| crystal | symmetry | case | theory | result | measured |
|---|---|---|---|---|---|
| ThCr$_{2}$B$_{6}$ | Immm | uniaxial strain ∥ [001]: -1% | r²SCAN | lattice constant a 3.110 Å; lattice constant b 6.572 Å; lattice constant c 8.258 Å; density 7.888 g/cm³; mean distance to the nearest neighbour 1.947 Å; shortest distance from Th to its first shell of neighbours 2.830 Å | ThCr2B6 (Immm): a = 3.158, b = 6.591, c = 8.364 Å (diffraction, on the paper's own axes) |
| ScBN$_{2}$ | P3m1 | cell parameters taken from AlBN$_{2}$ | GGA-PBE | static dielectric constant 15.9 | - |